Calculated properties

* CdInAlS₄, free-standing 2D crystal, two monolayers in the same orientation, sulfur above sulfur: r²SCAN+rVV10 (remark: doubtful) electron affinity 3.94 eV
* NiFe (P6̄m2, no. 187): MEAM (force field) volume 11.5 Å³/atom; vs expt.: NiFe (P4/mmm): volume = 11.49 Å³/atom (diffraction)
* platinum diselenide (PtSe₂), free-standing 2D crystal, bilayer, one layer rotated by 180°, Se over deeper-lying Se: HSE06 calculated smallest direct gap 1.596 eV
* gallium(II) telluride (GaTe), free-standing 2D crystal, two monolayers in the same orientation, tellurium above tellurium: HSEsol calculated band gap 1.70 eV
* In2AlGaO6 (R3): MACE-MPA-0 (machine-learned potential) volume 11.0 Å³/atom
* WS2, sheet: LAK ionization energy 5.89 eV
* NbSe2, sheet, two layers, turned 180°, Se over Nb: LDA work function 5.83 eV
* ZnCdC2O6 (R32), 2 + 2 superlattice: MACE-MPA-0 (machine-learned potential) volume 10.9 Å³/atom
* WMoS2Te2 (P3m1): PBE calculated band gap 0.46 eV
* HfTiN2 (C2/m): r²SCAN+rVV10 (remark: doubtful: it includes the strain energy of another functional's geometry) energy of formation -2.06 eV/atom
* NbMoN₂ (P3̄m1, no. 164): PW91 volume 10.5 Å³/atom
* Sn₄SSeTe₂ (Pm, no. 6): r²SCAN+rVV10 mean electron mass 0.23 m_e